Computed values

- NiO₂ (R3̄m), biaxial ε∥ = +1.2%, (0001) plane: DFT (LDA) electron effective mass 0.94 electron masses
- monoclinic WO3 (P21/c), +2% uniaxial strain along [100]: DFT-PBE lattice constant a 7.887 Å, lattice constant b 7.541 Å, lattice constant c 7.765 Å, density 6.668 g/cm³, mean distance to the nearest neighbour 1.820 Å, shortest distance from O to its first shell of neighbours 1.786 Å; vs experiment: WO3 (monoclinic, P21/c): a = 7.297, b = 7.528, c = 7.68 Å (powder, P21/n setting, XRD Rietveld refinement, on the paper's own axes); unstrained WO3 (P21/c): density = 7.16 g/cm³ (specific gravity)
- Sc₂YInO₆ (R3), biaxial ε∥ = +1%, (0001) plane: DFT (LDA) electron effective mass 0.52 electron masses
- Li₂WO₄ (Fd3̄m): SevenNet-l3i5 (machine-learned potential) volume 11.4 Å³ per atom; vs experiment: Li2WO4 (C2/c): volume = 10.36 Å³/atom (diffraction)
- SnSbBr (P3m1): r2SCAN+D3(BJ) mean Fermi velocity 3.038 10⁵ m/s
- GeSiO₄ (Cmmm), biaxial ε∥ = +1%, (100) plane: rigid-ion Morse (force field) energy relative to the unstrained cell 3.050 meV/atom, mean in-plane stress, positive in tension 5.426 GPa
- Ga5Al3N8 (Cm): PBE0@PBE calculated band gap 4.64 eV
- EuSi₂ (P4₁32): rSCAN (remark: doubtful: it includes the strain energy of another functional's geometry) formation energy -0.48 eV per atom
- ZrPtGe₂ (Pmc2₁): DFT-PBEsol formation energy -0.55 eV per atom
- TiMoN (C2): DFT (LDA) (remark: doubtful: it includes the strain energy of another functional's geometry) energy relative to the I-4m2 order -16.79 meV/atom
- CoTi (Pm-3m): DFT-PBEsol volume 12.7 Å³ per atom
- Ti₄TaC₅ (R3̄m): DFT-PBE density of states within about 0.2 eV of the Fermi level 0.228 states/eV per atom
- TaNbC₂ (P6̄), under 10 GPa: AM05 density of states within about 0.4 eV of the Fermi level 0.525 states/eV per atom
- La₂FeAlO₆ (P4/mmm): DFT-r2SCAN (remark: doubtful: it includes the strain energy of another functional's geometry) formation energy -3.15 eV per atom
- AsI3 (R-3): PBE+D3(BJ) calculated smallest direct gap 2.000 eV
- MgTe (Fm3̄m), uniaxial [111] strain of +2%, laterally clamped: r2SCAN+D3(BJ)+SOC calculated smallest direct gap 2.638 eV; vs experiment: unstrained MgTe (F-43m): band gap = 3.6 eV
- GaAlN₂ (P3m1), biaxial ε∥ = +1.5%, (0001) plane: DFT-PBE strain normal to the (0001) plane -0.737 %
- FeNiB (Fmmm), under uniaxial strain of +3% in the [001] direction: SCAN density of states within about 0.2 eV of the Fermi level 0.545 states/eV per atom, spin polarisation near the Fermi level -42.08 %, largest spin moment on one atom 2.333 μB
- Pt3S4Se2 (P-3m1), +1.5% biaxial strain in the (0001) plane: rev-vdW-DF2 calculated band gap 0.00 eV
- ZnGe₂O₅ (Cmcm): DFT-PBEsol volume 10.8 Å³ per atom
- La₄Rh₃ (I4̄3d): revPBE density of states within about 0.4 eV of the Fermi level 0.580 states/eV per atom
- GeSi₃ (P3m1), under uniaxial strain of -1.6% in the [0001] direction: GFN1-xTB (tight binding) volume 22.4 Å³ per atom
- PtNiSi₂ (Pmc2₁), (010) biaxial strain, ε∥ = +2.4%, ε⊥ = 0: DFT-PBE energy relative to the unstrained cell 17.79 meV/atom, mean in-plane stress, positive in tension 8.143 GPa
- ZnAuAlO₄ (R3m): DFT-PBE (remark: doubtful: it includes the strain energy of another functional's geometry) formation energy -1.29 eV per atom
- MnFe₂Co (Pmmm), under uniaxial strain of -2.25% in the [100] direction: MACE-MPA-0 (machine-learned potential) volume 11.6 Å³ per atom
- PtNi₃Si₄ (R3), under 3 GPa: DFT (LDA) change in volume -1.394 %
- C₃Si₅ (Cm): PET-MAD-S 1.6 (machine-learned potential) formation energy 0.17 eV per atom
- MoVS₃Se (P3m1), biaxial ε∥ = -1.2%, (0001) plane: PBE+D3(BJ) strain normal to the (0001) plane 0.473 %
- BaSrMn₂O₆ (P6̄m2): DFT-r2SCAN (remark: not the ground state) magnetic moment 0.60 μB per atom
- BeCe₂As₂Te (P6̄m2): DFT-r2SCAN largest spin moment on one atom 0.987 μB
- Y₂CoSn₈ (P4/mmm): DFT-PBE density 7.262 g/cm³, mean distance to the nearest neighbour 3.051 Å, lattice constant a 4.654 Å, lattice constant c 12.53 Å, mean distance from the Sn site to its first shell of neighbours 3.225 Å
- Li₆BiAs (P4/mmm): MACE-MPA-0 (machine-learned potential) lowest optical phonon at the zone centre (negative if imaginary) 33.21 cm⁻¹